First-principles data

Calculations on shandite Ni₃Sn₂S₂ with r2SCAN yield a volume of 16.3 A^3/atom. Measurements on Ni3Sn2S2 (R-3m) find a volume of 16.19 Å³/atom (diffraction).
Calculations on SnMoSe₄ (No. 82) with PET-OMAD-S (machine-learned potential) yield a lowest zone-center optical phonon frequency (negative if imaginary) of 15.06 1/cm.